First-principles data

[r2SCAN+SOC] HfTaS2Se2 (space group P-3m1): DOS within ~0.4 eV of E_F = 0.324 states/eV per atom
[r2SCAN+rVV10] BaBi2O6 (space group Fddd): ΔH_f = -1.52 eV/atom
[DFT-PBEsol] In2AlN2As (space group P3m1), point defect S_{As}, substituted fraction x = 1/4: DOS within ~0.4 eV of E_F = 0.075 states/eV per atom
[DFT-PBEsol] Ta2AuAl, thin film exposing the (110) face, ca. 8 Å thick, outermost aluminum exchanged for tin: work function Φ = 4.49 eV
[DFT (r2SCAN)] SrMnGe (100) surface (space group P4/nmm), 9.9 Å thick film (remark: doubtful: it includes the strain energy of another functional's geometry): surface energy = 0.99 J/m2
[DFT (r2SCAN)] TaIr (space group Pmma), point defect Ti_{Ir} (site 1 of 2), substituted fraction x = 1/12: DOS within ~0.4 eV of E_F = 0.751 states/eV per atom
[DFT-PBEsol] Sc2C (space group P-3m1), point defect Ag_{Sc}, Ag doping level: 12.5%: DOS within ~0.4 eV of E_F = 0.565 states/eV per atom
[DFT-PBEsol] MoRu6 (001) surface (space group C2/m), 11.9 Å thick film: work function Φ = 4.39 eV
[mTASK] SnPt2O6 (space group C2/m), two-dimensional (2D) nanosheet, N = 2 layers: ionization energy = 7.03 eV
[WC] Sc2IrPt (110) surface (space group P4/mmm), 6.8 Å thick film (remark: doubtful): DOS within ~0.2 eV of E_F = 0.626 states/eV per atom
[hybrid DFT (HSE06)] Sr3TaN3 (space group Cmcm): ΔH_f = -0.97 eV/atom
[GW (G₀W₀@PBEsol)] CdBiO3 (space group R3): calculated band gap = 1.67 eV
[DFT-PBEsol] Cu2RhAl3 (space group P4/mmm): DOS within ~0.4 eV of E_F = 0.325 states/eV per atom
[DFT (r2SCAN)] Fe5B2Ge (space group I4/mcm): magnetization M = 1.45 μB/atom
[hybrid DFT (HSE06)] CaMgY2 (space group P4mm), point defect Cd_{Ca}, substituted fraction x = 1/8: DOS within ~0.4 eV of E_F = 1.013 states/eV per atom
[DFT-PBEsol] zircon DyVO4 (110) surface, 5.0 Å thick film: work function Φ = 5.93 eV
[r2SCAN+rVV10] Y2Ni2Ga (010) surface (space group Immm), 5.3 Å thick film: DOS within ~0.2 eV of E_F = 0.940 states/eV per atom
[r2SCAN+SOC] Nb5Pd4Au (space group P4/mmm): DOS within ~0.2 eV of E_F = 0.766 states/eV per atom
[DFT (r2SCAN)] Ba2NiPd3P8 (space group P-4m2): ρ = 5.530 g/cc, mean NN distance = 2.410 Å, lattice parameter a = 6.727 Å, c-axis length = 5.975 Å, mean bond length at the Pd site for 4-fold coordination = 2.375 Å, mean bond length at the Ni site for 4-fold coordination = 2.234 Å
[DFT (r2SCAN)] PbS2, (010) film, about 10 Å thick, with Mn for the outermost Pb: ionization energy = 4.79 eV
[DFT (LDA)] Mg2La3In (space group C2/m), point defect Ge_{In}, substituted fraction x = 1/4 (remark: doubtful: it includes the strain energy of another functional's geometry): substitution energy = -0.39 eV
[SOGGA] Sr4TiCoO8 (space group Cmmm), As substituting for O (next to 1 Co), 1 in 16 (remark: doubtful: the moment doesn't fit the electron count, so bands are partly filled on this k-mesh): M_tot per cell = 0.663 Bohr magnetons, largest local spin magnetic moment μ_spin = 1.288 Bohr magnetons
[hybrid DFT (HSE06)] Ga3PAs2 (space group P3m1): calculated largest gap near E_F = 1.789 eV, calculated ε(lowest unoccupied) − ε(highest occupied) = 1.789 eV
[hybrid DFT (HSE06)] MnFe2Ni3 (110) surface (space group Amm2), 7.4 Å thick film: DOS within ~0.2 eV of E_F = 0.251 states/eV per atom, degree of spin polarisation around E_F = 6.53 %, largest local spin magnetic moment μ_spin = 4.096 Bohr magnetons
[DFT (LDA)] NaBC (11-20) surface (space group P6_3/mmc), 7.0 Å thick film: ionization energy = 3.31 eV
[DFT (r2SCAN)] monoclinic Gd2O3 (space group C2/m), Sc substituting for Gd (site 1 of 3), 1 in 12: M_tot per cell = 77 Bohr magnetons, largest local spin magnetic moment μ_spin = 6.753 Bohr magnetons
[DFT (r2SCAN)] stannite Cu2HgSiTe4, point defect Zn_{Cu}, substituted fraction x = 1/8: lattice parameter a = 6.232 Å, c-axis length = 11.72 Å, mean dopant-site bond length (CN = 4) = 2.666 Å, relative change in volume per atom = 1.601 %
[DFT-PBEsol] ZnCdAs4 (space group F222): cell volume per atom = 22.7 Å^3/atom
[SG4] Nb8Al (space group Fmmm), point defect V_{Nb}⁰ (next to 1 Al and 13 Nb), 36-atom supercell: DOS within ~0.4 eV of E_F = 1.102 states/eV per atom
[hybrid DFT (HSE06)] Sr2SnO4 (space group P42/ncm), Ru substituting for Sn, 1 in 4 (remark: doubtful): calculated largest gap near E_F = 2.006 eV; vs measured: undoped Sr2SnO4 (Cmce): optical gap 4.6 eV (roughly, at an unstated temperature, by optical absorption)
[HSE06+D3] Hf2ZrS2Se4 (space group C2/m): cell volume per atom = 24.8 Å^3/atom
[DFT-PBEsol] YSc4N5 (space group R-3m): calculated ε(lowest unoccupied) − ε(highest occupied) = 0.000 eV